When MgNbNi2 in Fm-3m is calculated with r2SCAN, the mean carrier speed at the Fermi energy is 2.966 10⁵ m/s, the isotropic shear modulus μ (Hill approximation) is 58.46 GPa, the modulus of elasticity (Hill average) is 156.2 GPa, the C$_{11}$ is 213.6 GPa, the C$_{12}$ is 131.2 GPa and the ν$_{VRH}$ is 0.336.
When LuPo in P63/mmc is calculated with HSE06 (remark: doubtful), the mean carrier speed at the Fermi energy is 5.020 10⁵ m/s.
We ran N12 on LaBi (lanthanum bismuthide) in #123 (remark: doubtful) and found that its mean carrier speed at the Fermi energy is 3.295 10⁵ m/s.
We ran PBEsol on Ti3In in P4/mmm (remark: doubtful) and found that its mean carrier speed at the Fermi energy is 1.925 10⁵ m/s.
When WC (tungsten carbide) in #225 (using the TaC cell parameters) is calculated with BLYP (remark: doubtful), the mean carrier speed at the Fermi energy is 6.288 10⁵ m/s.
We ran r2SCAN on LiNbPt$_2$ intermetallic in #123 (remark: doubtful) and found that its mean carrier speed at the Fermi energy is 5.824 10⁵ m/s.
We ran SCAN on RuIr intermetallic in #164 ((0001) biaxial strain, ε = -1%) and found that its mean carrier speed at the Fermi energy is 5.695 10⁵ m/s, its strain energy E$_s$ is 6.481 meV/atom and its mean in-plane stress σ$_∥$ (positive = tensile) is -8.071 GPa.
When Sc$_2$OsNi intermetallic in #123 is calculated with PBEsol, the mean carrier speed at the Fermi energy is 4.676 10⁵ m/s, the isotropic shear modulus μ (Hill approximation) is 69.32 GPa, the modulus of elasticity (Hill average) is 179.3 GPa, the C$_{11}$ is 258.3 GPa, the C$_{12}$ is 95.25 GPa and the C$_{13}$ is 89.71 GPa.
We ran PBEsol on the lanthanum nickel oxide LaNiO$_2$ in #166 and found that its mean carrier speed at the Fermi energy is 0.909 10⁵ m/s and its largest atomic spin magnetic moment is 0.830 μB.
When TiNi$_2$Pt intermetallic in #123 is calculated with PBEsol, the mean carrier speed at the Fermi energy is 2.391 10⁵ m/s.
When LaYAl$_2$ intermetallic in #225 is calculated with LDA (remark: doubtful), the mean carrier speed at the Fermi energy is 5.179 10⁵ m/s.
We ran PBEsol on NiAs-type scandium monotelluride ((10$\bar{1}$0) biaxial strain, ε = -0.5%) (remark: doubtful) and found that its mean carrier speed at the Fermi energy is 3.152 10⁵ m/s.
When B2 iron monosilicide is calculated with PBEsol (remark: doubtful), the mean carrier speed at the Fermi energy is 1.659 10⁵ m/s.
When AgCu in P4/mmm (+2% uniaxial strain along [100], other dimensions held) is calculated with PBEsol (remark: doubtful), the mean carrier speed at the Fermi energy is 11.63 10⁵ m/s and the tension-positive uniaxial stress is 3.928 GPa.
When AlAs (aluminum arsenide) in #63 is calculated with SG4 (remark: doubtful), the mean carrier speed at the Fermi energy is 5.980 10⁵ m/s.
When Sr$_2$PtHg intermetallic in #160 is calculated with optB86b-vdW (remark: doubtful), the mean carrier speed at the Fermi energy is 4.954 10⁵ m/s.
We ran HSE06 on NiAs-type zirconium monotelluride (remark: doubtful) and found that its mean carrier speed at the Fermi energy is 5.213 10⁵ m/s.
When RbPrSe2 in R-3m (at 0.5 GPa) is calculated with mBEEF, the mean carrier speed at the Fermi energy is 0.472 10⁵ m/s, the spin polarisation near the Fermi level is 100 % and the largest atomic spin magnetic moment is 1.952 μB.
When NbAu$_2$ intermetallic in #191 (under biaxial strain of +3% in the (0001) plane, other dimensions fixed) is calculated with HSE06 (remark: doubtful), the mean carrier speed at the Fermi energy is 8.011 10⁵ m/s.
When AgPdNiGa in Pmmm is calculated with HSE06 (remark: doubtful), the mean carrier speed at the Fermi energy is 5.822 10⁵ m/s.
Measurements on unstrained Fe3Pt (Pm-3m) find an ordered moment of 2.7 μB (for Fe). When L12-ordered Fe$_3$Pt (+4.5% uniaxial deformation along [110]) is calculated with r2SCAN+rVV10, the mean carrier speed at the Fermi energy is 4.403 10⁵ m/s, the spin polarisation near the Fermi level is -60.10 % and the largest atomic spin magnetic moment is 3.084 μB.
When ordered AuCd$_{0.5}$Zn$_{0.5}$ in #123 (relaxed from Cmmm) is calculated with MS1 (remark: doubtful), the mean carrier speed at the Fermi energy is 14.21 10⁵ m/s and the energy per atom referenced to the P4/mmm structure is 62.27 meV/atom.
When LaGe (lanthanum monogermanide) in #216 is calculated with r2SCAN (remark: doubtful), the mean carrier speed at the Fermi energy is 3.702 10⁵ m/s.
We ran r2SCAN on AuAgIn$_2$ intermetallic in #156 (external pressure of 2 GPa) (remark: doubtful) and found that its mean carrier speed at the Fermi energy is 10.03 10⁵ m/s.
We ran MS2 on YBi (yttrium bismuthide) in #221 (remark: doubtful) and found that its mean carrier speed at the Fermi energy is 3.491 10⁵ m/s.
We ran PBEsol on ordered Hf$_{0.5}$Zr$_{0.5}$N in #187 (initial space group P$\bar{6}$m2) (remark: doubtful) and found that its mean carrier speed at the Fermi energy is 4.799 10⁵ m/s.
We ran AM05 on the gold tin antimonide Au$_2$SnSb in #187 (remark: doubtful) and found that its mean carrier speed at the Fermi energy is 8.224 10⁵ m/s.
We ran r2SCAN on D022 NbPd3 in I4/mmm (-2.4% biaxial strain in the (001) plane) and found that its mean carrier speed at the Fermi energy is 4.814 10⁵ m/s, its strain energy E$_s$ is 18.47 meV/atom and its mean in-plane stress σ$_∥$ (positive = tensile) is -8.410 GPa.
When MoPt3 in Pm-3m (+1.5% biaxial strain in the (001) plane, other dimensions held) is calculated with r2SCAN (remark: doubtful), the mean carrier speed at the Fermi energy is 3.637 10⁵ m/s.
When HfZr$_2$Cu intermetallic in #123 is calculated with PBEsol (remark: doubtful), the mean carrier speed at the Fermi energy is 2.944 10⁵ m/s.
When TaAl in Pm-3m is calculated with PBEsol (remark: doubtful), the mean carrier speed at the Fermi energy is 4.657 10⁵ m/s.
When YbPd$_2$Pt intermetallic in #123 (under biaxial strain of +1.6% in the (001) plane, other dimensions fixed) is calculated with r2SCAN (remark: doubtful), the mean carrier speed at the Fermi energy is 0.675 10⁵ m/s.